At the DD-r2SCANH with spin-orbit coupling level, BaHfSi3O9 (space group P-6c2, no. 188) shows a calculated energy band gap of 8.43 eV.

According to PBE, LiPtGa2 (space group Fm-3m, no. 225) has an atomic volume of 14.7 Å3/atom. When it is measured, the volume is 13.87 Å³/atom (diffraction).

At the r2SCAN level, the (10-14) surface of NaLuS2 (space group R-3m) shows an ionization potential (IP) of 5.42 eV.

At the PBEsol level, SiC: 4H-SiC with 1 C and 2 N added, structure 9ebe34 shows a ΔE vs. initial structure of 0.32 eV.

According to r2SCAN+rVV10, rock-salt TaC (space group Fm-3m, no. 225) has an atomic volume of 11.1 Å3/atom. Experiment gives it a volume of 11.04 Å³/atom (diffraction).

At the HSE06 level, NaCuTe (space group P6_3/mmc, no. 194) shows a calculated energy band gap of 1.69 eV.

According to r2SCAN, Mg3Pd5(0 1 0) surface (space group Pbam, no. 55) has a WF of 3.96 eV.

At the r2SCAN level, Rb5GdO4 (space group P2_1/m, no. 11) shows a calculated direct band gap of 2.68 eV.